First-principles data

Ag2SnS2Se (Cmc21), (100) surface, 12.2 Å film
functional: HSE
computed band gap: 1.85 eV

CrSbS3 (Pnma)
functional: r²SCAN
largest spin moment on one atom: 2.895 μB
lab value: ordered moment 2.37 μB (for Cr, neutron powder diffraction)

Al2GaLa5 (I4/mcm, No. 140), substitutional Zn on the Al site (Zn_Al), 1-in-8 replacement
functional: r²SCAN
lattice constant a: 8.655 Å
lattice constant c: 12.75 Å
mean distance from the doped site to its 9 nearest neighbours: 3.229 Å
change in volume per atom: -0.557 %

HfB (Cmcm), (001) surface, 9.6 Å film
functional: HISS
remark: doubtful: it includes the strain energy of another functional's geometry
surface energy: 3.05 J/m²

Mn2WReTa4 (Pmm2, No. 25)
functional: MACE-MPA-0 (machine-learned potential)
energy of formation: -0.26 eV per atom

θ-Al2Cu (I4/mcm), Nb substituting for Cu, 12.5% Nb
functional: HSE
density of states within about 0.4 eV of the Fermi level: 0.323 states/eV per atom

SnBa3O (Imma, No. 74), neutral O monovacancy (V_O), simulation box of 30 atoms
functional: BLYP+D3
net spin moment of the cell: 0.000 μB
largest spin moment on one atom: 0.000 μB

AlAg2Y (Fm-3m, No. 225)
functional: r²SCAN
energy of formation: -0.35 eV per atom

Ga2CoMn (P4/mmm, No. 123), substitutional Ni on the Co site (Ni_Co), 1-in-8 replacement
functional: r²SCAN
remark: doubtful
substitution energy: -0.51 eV

Mg2V3O8 (C2/m), (100) surface, 9.8 Å film
functional: r²SCAN
electron affinity: 3.04 eV

K2S3 (Cmc21), (100) surface, 7.2 Å film
functional: r²SCAN
surface energy: 0.29 J/m²

Co5Pt2 (C2/m), (001) surface, 11.4 Å film
functional: N12
remark: doubtful: it includes the strain energy of another functional's geometry
surface energy: 2.40 J/m²